First-principles data

In experiments on Ba3(PO4)2 (R-3m), the volume is 14.64 Å³/atom (diffraction).
Task: estimate the r²SCAN result for mazorite (Ba₃(PO₄)₂).
Answer: mean atomic volume 15 Å^3/atom

Task: estimate the HSE result for monoclinic Cd₃(PO₄)₂ in P2₁/c, No. 14.
Answer: calculated band gap Eg 4.1 eV

Q: What does optB86b-vdW give for orthorhombic HoO(NO₃) in Aem2, No. 39?
A: The D_calc is 5.49 g/cm^3 and the energy relative to competing phases is 29 meV per atom.

When GaAs (F-43m) is measured, the band gap is 1.43 eV (bulk) and the band gap is 1.43 eV (sphalerite, at Γ).
Task: estimate the HSE result for zinc-blende GaAs in F-43m.
Answer: calculated minimum direct band gap 1.19 eV and calculated band gap with SOC 1.07 eV

Q: What does r²SCAN give for Pt2Cu7 in Cmcm?
A: The calculated band gap Eg is 0.0 eV.

Q: What does r2SCAN+rVV10 give for Ca2GdO3 in Immm?
A: The heat of formation is -3.2 eV atom⁻¹.

In the lab, ThGa2 (I41/amd) shows a volume of 22.10 Å³/atom (diffraction).
Q: What does r²SCAN give for ThGa2 in I41/amd?
A: The mean atomic volume is 22 Å^3/atom.

Task: estimate the r²SCAN result for rhombohedral RbLuO₂ in R3̄m, No. 166.
Answer: net magnetic moment μ 0.0 μ_B/atom

As measured, MgBr2 (P-3m1) has a formation enthalpy of -123.9 kcal/mol (298 K).
Task: estimate the r2SCAN+rVV10 result for MgBr2 in P-3m1.
Answer: heat of formation -1.7 eV atom⁻¹

Task: estimate the the study of adsorption in HSE06+D4 (starting from r2SCAN's structures) result for the (0001) surface of InGaSeS in P-3m1.
Answer: E_ads of CO (HSE06+D4) -0.11 eV

Q: What does PBE0 give for monoclinic Ag₈Pt(BC₄N₄)₇(CN)₄ in Cm, No. 8?
A: The highest magnetic moment on any atom is 0.57 μ_B and the net magnetization is 0.01 T.

Q: What does r²SCAN give for monoclinic SrMg₂Ga₂N₄ in Cm, No. 8?
A: The calculated band gap Eg is 2.3 eV.

Task: estimate the r2SCAN+rVV10 result for a (012)-oriented monoclinic CrP₂O₇ surface in P2₁, No. 4 (remark: may be polar).
Answer: E_surf 1.1 J m-2

Q: What does r2SCAN+rVV10 give for monoclinic Ag₂ZnSnSe₂S₂ in C2, No. 5?
A: The calculated band gap Eg is 0.4 eV.

Task: estimate the r²SCAN result for the (10-11) surface of Hf5Sb3 in P63/mcm.
Answer: work function 3.7 eV

Task: estimate the r²SCAN result for a (170)-oriented orthorhombic CaIrSn₂ surface in Cmcm, No. 63.
Answer: work function 3.5 eV